Calculated properties

D1a WNi<sub>4</sub>, +2.4% uniaxial strain along [110]; r2SCAN; V/N 11 Å³ per atom [experiment: unstrained WNi4 (I4/m): volume = 11.67 Å³/atom (diffraction)]
TiCo3CuAl (Amm2); PBEsol+SOC (remark: doubtful: the result may owe much to the strain of another method's geometry); electronic DOS in a window of about ±0.2 eV centered on the Fermi energy 1.204 states/eV per atom; maximum local spin moment 1.358 μ_B
MgAgCl3 (P-31m); PBEsol; electron band mass 0.42 m₀
YAlTa<sub>2</sub>O<sub>8</sub> (I-4); HSE06; V/N 11 Å³ per atom
AuPTe (Cm), -2.4% uniaxial strain along [010]; PET-OMat-S (machine-learned potential) (remark: doubtful: it relaxed to a cell whose proportions differ from the given one's by over 8%); V/N 24 Å³ per atom
GaBN<sub>2</sub> (R3m); PBEsol; calculated E<sub>g</sub> (direct) 3.311 eV
TiV<sub>3</sub>Cr<sub>8</sub> (P-4m2); PET-OMat-S (machine-learned potential); bulk modulus B 204 GPa
Ti<sub>2</sub>V<sub>2</sub>C<sub>3</sub> (R3m), +1% biaxial strain in the (0001) plane; r2SCAN; calculated band gap 0.0 eV
PtPdZnGa (P4mm); r²SCAN+SOC; V/N 14 Å³ per atom
LiSc<sub>4</sub>Co<sub>2</sub> (R-3m), on the lattice of LiSc4Ir2; PBEsol; calculated band gap 0.0 eV
YbNiIn<sub>5</sub> (P4/mmm); PBEsol; density ρ 8.852 g/cm^3; mean nearest-neighbor separation 2.832 Å; lattice parameter a 4.534 Å; lattice parameter c 7.354 Å; mean Ni-site bond distance (CN = 8) 2.695 Å
C4H12Si (Pnma), at 4 GPa; r²SCAN+D3(BJ); calculated band gap 7.0 eV